DFT results

[DFT-PBEsol] HfTi2Nb3N6 (C2/m) (remark: without LO-TO splitting): highest phonon wavenumber at q = 0 (without LO–TO splitting) = 614 cm-1
[DFT-PBEsol] PbCl2-type YbH₂, +2% strain applied along the [100] axis (remark: without LO-TO splitting): highest phonon wavenumber at q = 0 (without LO–TO splitting) = 1228 cm-1
[DFT-r2SCAN] L12 CrPt3 (Pm-3m) (remark: without LO-TO splitting): highest phonon wavenumber at q = 0 (without LO–TO splitting) = 210 cm-1
[PET-OMAD-S+D3(BJ) (machine-learned potential)] 1T-HfS₂ (P3̄m1) (remark: without LO-TO splitting): highest phonon wavenumber at q = 0 (without LO–TO splitting) = 337 cm-1; vs observed: highest zone-centre phonon = 338 cm⁻¹ (Raman at room temperature)
[DFT-PBEsol] galena (PbS) (Fm-3m) (remark: without LO-TO splitting): highest phonon wavenumber at q = 0 (without LO–TO splitting) = 74 cm-1; vs observed: highest zone-centre phonon = 65 cm⁻¹ (at 300 K)
[PET-MAD-S 1.6+D3(BJ) (machine-learned potential)] D019 Ti₃Ga (P6₃/mmc), -0.75% strain applied along the [112̄0] axis (remark: without LO-TO splitting): highest phonon wavenumber at q = 0 (without LO–TO splitting) = 297 cm-1
[GFN1-xTB (tight binding)] ordered MoSe₀.₅S₁.₅, two-dimensional (2D) nanosheet, biaxial in-plane strain ε = -0.8% (remark: without LO-TO splitting): highest phonon wavenumber at q = 0 (without LO–TO splitting) = 399 cm-1
[DFT-PBEsol] Heusler FeCo₂In (Fm3̄m) (remark: without LO-TO splitting): highest phonon wavenumber at q = 0 (without LO–TO splitting) = 246 cm-1